Calculated properties

compound, space group, case, functional, calculated bandgap [eV], experiment
Ba₂Sc₄HfZrO₁₂, "Pm, no. 6", -, DFT (PBE), 3.45, -
Ga₂AsCl, "Pmn2₁, no. 31", -, GW (G0W0 from PBE), 1.51, -
Ni2PtCuAl2, P-4m2, at 5 GPa, DFT (LDA), 0.00, -
WMo₃Se₂Te₆, "P3m1, no. 156", uniaxial strain ε = -0.75% along [0001], rVV10, 0.19, -
In₂GaAlO₆, "R3, no. 146", under biaxial strain of -4.5% in the (0001) plane, HSE06@PBE, 4.11, -
Bi₂Sb₂S₃Te₂Se, -, two-dimensional (2D) nanosheet, AM05, 0.78, -
MgZnSi2As4, I-4, -2.4% uniaxial strain along [110], HSE06@PBE, 1.86, -
Li₂O, "Fm-3m, no. 225", "under biaxial strain of +3.6% in the (001) plane, other dimensions fixed", PBE0@PBE, 6.98, unstrained Li2O (Fm-3m): band gap = 8.0 eV (single crystal)
TiO₂-II, -, under 6 GPa, B3LYP, 4.56, "TiO2 (Pbcn): band gap = 3.18 eV (powder, nanostructure, valence-loss EELS and UV-VIS diffuse reflectance)"
AgCd₂CCl, "Imma, no. 74", ordered Ima2 structure, PBE+D3(BJ), 1.18, -
YScGaN3, C2/m, on the lattice of YScAlN3, optB88-vdW, 0.62, -
ZrMoN₂, "P-3m1, no. 164", uniaxial strain ε = -2% along [1-100], DFT (LDA), 0.00, -